DFT results

According to r2SCAN meta-GGA, BaAuSn3 (I4mm) has a volume of 28.6 Å^3/atom. Experiment gives it a volume of 27.75 Å³/atom (293 K, diffraction). According to r²SCAN+D3(BJ), AsNS2F6 (C2/m) (at 2 GPa) has a volume of 14.0 Å^3/atom.